r2SCAN+rVV10 run on Li2HfSe3 (space group C2/m) finished: calculated energy band gap = 1.55 eV
r²SCAN run on SrMo2TeO9 (space group P21) finished: calculated energy band gap = 3.07 eV
r²SCAN run on BaCaZr₂O₆ (space group Imm2, #44) finished: calculated energy band gap = 4.26 eV
r²SCAN run on Fe5CoGa2 (space group R3m) finished: calculated energy band gap = 0.00 eV
r²SCAN run on LiCuF₂ (space group R3̄m, #166) finished: calculated energy band gap = 2.20 eV
HSE06 run on aphthitalite (K₃Na(SO₄)₂) finished: calculated energy band gap = 7.46 eV
HSE06 run on PtGeTe (space group P2₁3, #198) finished: calculated energy band gap = 0.50 eV
r²SCAN run on Cu₅S₄ (space group I4̄2m, #121) finished: calculated energy band gap = 0.00 eV
HSE06 run on Sc₂O₃ (space group R3̄c, #167) finished: calculated energy band gap = 6.03 eV [experiment: Sc2O3 (bixbyite, Ia-3): band gap = 6.3 eV]
HSE06 run on Rb2LiPS4 (space group Fddd) finished: calculated energy band gap = 3.98 eV
r2SCAN+U+rVV10 run on cupromolybdite (Cu₃Mo₂O₉) finished: calculated energy band gap = 2.09 eV
HSE06 run on FeB2 (space group Pnma) finished: calculated energy band gap = 1.18 eV
HSE06 run on N₂H₂O₂ (space group C2/c, #15) finished: calculated energy band gap = 5.16 eV
HSE06 run on Li3TlCl6 (space group C2/m) finished: calculated energy band gap = 3.28 eV
HSE06 run on BaGa₂Te₄ (space group P4/nbm, #125) finished: calculated energy band gap = 1.15 eV
r²SCAN run on monoclinic Ga₂S₃ (space group Cc, #9) finished: calculated energy band gap = 2.33 eV [experiment: band gap = 3.2 eV]
r²SCAN run on YHf₂N₃ (space group P3̄m1, #164) finished: calculated energy band gap = 0.00 eV
r²SCAN run on enargite Cu₃AsS₄ finished: calculated energy band gap = 0.16 eV [experiment: band gap = 1.24 eV]
HSE06 run on Bi₂O₅ (space group C2/c, #15) finished: calculated energy band gap = 0.40 eV
HSE06 run on Rb₄H₄Te₂O₁₀·10H₂O (space group P1̄, #2) finished: calculated energy band gap = 5.28 eV
rev-vdW-DF2 run on Sb₂Se (space group P3̄m1, #164) finished: calculated energy band gap = 0.00 eV
HSE06 run on MgAl2GeN4 (space group I-42m) finished: calculated energy band gap = 4.71 eV
r²SCAN run on Ba₃ZrNb₂O₉ (space group P3̄m1, #164) finished: calculated energy band gap = 0.00 eV
HSE06 run on In₂GeSe (space group P4̄m2, #115) finished: calculated energy band gap = 0.24 eV